Calculated properties

Q: What does MS0 give for Pt₂GeSi in Pmn2₁?
A: The calculated band gap is 0.00 eV.

Q: What does HSE06 give for wurtzite aluminum nitride in P6₃mc?
A: The calculated band gap is 5.62 eV.
In experiments on it, the band gap is 6.0 eV (direct).

Task: estimate the HSE06 result for LiMgPtP in F-43m.
Answer: calculated band gap 0.00 eV

Q: What does PBEsol give for Na₂NbO₃F in I4mm?
A: The calculated band gap is 1.83 eV.

Task: estimate the sX-LDA result for lanthanum yttrium oxide in P3m1 (-2.25% isotropic strain within the (0001) plane).
Answer: calculated band gap 5.38 eV

Task: estimate the SG4 result for Y₂S in P4/nmm.
Answer: calculated band gap 0.00 eV

Q: What does HSE06 give for Sn2Si3 in R3m?
A: The calculated band gap is 0.33 eV.

Q: What does HSE06 give for cesium tellurium bromide in I4/mmm?
A: The calculated band gap is 2.82 eV.
Experimentally, Cs2TeBr6 (Fm-3m) has an optical gap of 2.2 eV (optical).

Q: What does rVV10 give for HfPtS3Se in P3m1?
A: The calculated band gap is 0.43 eV.

Task: estimate the r2SCAN+D3(BJ) result for Nb₄Si₃GeSe₄ in I-42m.
Answer: calculated band gap 0.00 eV

Q: What does HISS give for SiSn in P3m1 (-1.2% isotropic strain within the (10-10) plane)?
A: The calculated band gap is 0.00 eV.

Task: estimate the HSE06 result for Cd₅Se₄Te in R3m.
Answer: calculated band gap 0.87 eV
In the lab, CdSe0.8Te0.2 (alloy, P63mc) shows a band gap of 1.56 eV (film, optical absorption).

Task: estimate the r2SCAN0 result for LaY₃O₈ in Cm.
Answer: calculated band gap 5.60 eV

Q: What does r²SCAN give for AlGaN₂ in R3m (-1.6% isotropic strain within the (0001) plane)?
A: The calculated band gap is 3.15 eV.

Task: estimate the vdW-DF-C09 result for PNO in Cc (+3% isotropic strain within the (001) plane).
Answer: calculated band gap 4.78 eV

Q: What does HSE06 give for ZrTi₃S₈ in P1?
A: The calculated band gap is 0.98 eV.

Q: What does HSE06 give for LaNiSn2Ge in I4mm?
A: The calculated band gap is 0.00 eV.

Q: What does HSE06 give for CaO2 in Immm?
A: The calculated band gap is 4.25 eV.

Task: estimate the PBEsol result for ZrOSe in P4/nmm.
Answer: calculated band gap 0.43 eV

Q: What does HSE06 give for Mn₂GaC in C2/m?
A: The calculated band gap is 0.00 eV.

Task: estimate the vdW-DF-C09 result for zirconium disulfide in R-3m (pressurized to 1.5 GPa).
Answer: calculated band gap 0.25 eV
As measured, ZrS2 (P-3m1) at ambient pressure has a band gap of 1.7 eV.

Q: What does r2SCAN+SOC give for Ta₂Mo₃ in R-3m?
A: The calculated band gap is 0.00 eV.

Task: estimate the HSE06 result for Ag₃BiS₄ in I-42m (remark: doubtful).
Answer: calculated band gap 0.24 eV

Task: estimate the r2SCAN+D3(BJ) result for tin disulfide in Ibam.
Answer: calculated band gap 2.48 eV
As measured, SnS2 (phase not stated) has a band gap of 2.18 eV (bulk).

Q: What does evGW0@r2SCAN give for NaLi₂WO₃F₃ in R3?
A: The calculated band gap is 8.26 eV.

Q: What does vdW-DF give for In₄SnSb in P4mm?
A: The calculated band gap is 0.00 eV.

Task: estimate the RS-DDH result for Mg₄SiGeO₈ in I-4.
Answer: calculated band gap 7.35 eV

Q: What does HSE06 give for SiGeO₄ in P1?
A: The calculated band gap is 6.41 eV.

Q: What does SOGGA11 give for SrOsRuO6 in P312 (remark: doubtful: so small a gap may close between the k-points)?
A: The calculated band gap is 0.02 eV.

Q: What does DD-RSH-CAM give for Cs₂Rb₂OI₂ in I4/mmm?
A: The calculated band gap is 4.14 eV.

Task: estimate the HSE06 result for AgBaIrH6 in F-43m (on the lattice of NaBaIrH6).
Answer: calculated band gap 4.41 eV

Q: What does TM give for SrMgCu₂As₂ in P-3m1?
A: The calculated band gap is 0.00 eV.